Calculated properties

crystal, symmetry, system, functional, remark, result, lab value
epsilon-iron monosilicide, P213, -, r2SCAN, -, computed lowest direct band-gap energy E_dir 0.345 eV, "smallest direct gap 0.07 eV (cubic FeSi (B20), single crystal, 7 K, spectroscopic ellipsometry)"
Au1 Br6 Cs2 H1, I4/mmm, -, r2SCAN, -, computed lowest direct band-gap energy E_dir 1.453 eV, -
C4H10Se, P21, -, DD-r2SCANH, -, computed lowest direct band-gap energy E_dir 6.424 eV, -
Ge1 Hg2 P4 Sn1, I-4, -, GW (G0W0 from HSE06), -, computed lowest direct band-gap energy E_dir 0.641 eV, -
Hg2 Pb1 S2 Se1, C2, at the lattice parameters of CdHg2S2Se, LDA, -, computed lowest direct band-gap energy E_dir 1.036 eV, -
Ba1 O12 Sn4 Sr1 Ti2, I4mm, under biaxial strain of -1% in the (001) plane, HSE06, -, computed lowest direct band-gap energy E_dir 3.199 eV, -
Al1 In1 Se4 Sr1, P4/nbm, at the lattice parameters of SrGaAlSe4, HSE06, -, computed lowest direct band-gap energy E_dir 2.991 eV, -
Ga4 S7 Sn1, Pc, "ε_biax = +2% in the (001) plane, all other strains zero", r2SCAN, -, computed lowest direct band-gap energy E_dir 2.627 eV, "unstrained Ga4 S7 Sn1 (monoclinic, Pc): band gap 3.1 eV"
Cu2 Na1 S4 V1, P-42m, uniaxial strain ε = -1.2% along [110], TM, -, computed lowest direct band-gap energy E_dir 1.184 eV, -
I1 K1 Ni1 O6, P312, "[0001] axis strained by +2.4%, remaining dimensions unchanged", RS-DDH, -, computed lowest direct band-gap energy E_dir 3.607 eV; 50th-percentile optical transition energy 6.917 eV, -
SiO2, P21, +3% shear strain between [100] and [010], DD-PBE0, -, computed lowest direct band-gap energy E_dir 10.30 eV, "unstrained SiO2 (P42/mnm): optical gap 8.75 eV (single crystal, 290 K, optical absorption threshold)"
Br3 Cs1 Yb1, Pm-3m, -, DD-PBE0, 4f levels left out, computed lowest direct band-gap energy E_dir 7.076 eV, -